{"formula": "tetragonal V₂ZnO₄", "case": "(100) plane strained biaxially by +1%", "xc": "BEEF-vdW", "net spin moment [μ_B/atom]": 0.00}
{"formula": "Al₃CuCo₃", "sg": "R3m", "case": "uniaxial strain ε = -1.5% along [0001]", "xc": "r2SCAN meta-GGA", "net spin moment [μ_B/atom]": 0.60}
{"formula": "RbTiSe2", "sg": "C2/c", "xc": "PBEsol+SOC", "net spin moment [μ_B/atom]": 0.25}
{"formula": "Mn₂Ag₅Sb", "sg": "I4/mmm", "case": "constrained to the Pd₅Mn₂Sb lattice", "xc": "DFT (PBEsol)", "net spin moment [μ_B/atom]": 0.00}
{"formula": "Mn₄MgSe₂Te₃", "sg": "I4̄m2", "case": "alternating spin-up and spin-down (110) planes", "xc": "r2SCAN meta-GGA", "net spin moment [μ_B/atom]": 0.00}
{"formula": "MgV2O4", "sg": "I41/amd", "case": "at 5 GPa", "xc": "SCAN", "net spin moment [μ_B/atom]": 0.00}
{"formula": "Al₃Cu₂Co₂", "sg": "I4mm", "xc": "r2SCAN meta-GGA", "net spin moment [μ_B/atom]": 0.18}
{"formula": "SrCo3O4", "sg": "P4/mmm", "xc": "r2SCAN meta-GGA", "remark": "doubtful", "net spin moment [μ_B/atom]": 1.08}
{"formula": "Cu₃Pt₄Co", "sg": "P3m1", "xc": "DFT (PBEsol)", "net spin moment [μ_B/atom]": 0.31}
{"formula": "Li2RuO3", "sg": "C2/c", "case": "C2 order with 56% unlike pairs", "xc": "DFT (PBEsol)", "net spin moment [μ_B/atom]": 0.18}
{"formula": "Co₆FeNi", "sg": "Cmmm", "xc": "AM05", "net spin moment [μ_B/atom]": 1.59}
{"formula": "SnNi₂Co", "sg": "P4/mmm", "xc": "r2SCAN meta-GGA", "net spin moment [μ_B/atom]": 0.32}
{"formula": "GaCo₃Mn₂S₈", "sg": "R3̄m", "xc": "HSE06 hybrid DFT", "remark": "not the ground state", "net spin moment [μ_B/atom]": 0.71}
{"formula": "SnCo₂Ti", "sg": "P4/mmm", "observed": "SnCo2Ti (Fm-3m): saturation moment per atom 0.5275 μB", "xc": "PBEsol+SOC", "net spin moment [μ_B/atom]": 0.39}
{"formula": "NpOs2Si2", "sg": "I4/mmm", "xc": "LDA (VWN)", "net spin moment [μ_B/atom]": 0.64}
{"formula": "AgGdS₂", "sg": "R3̄m", "xc": "ωB97X", "net spin moment [μ_B/atom]": 1.75}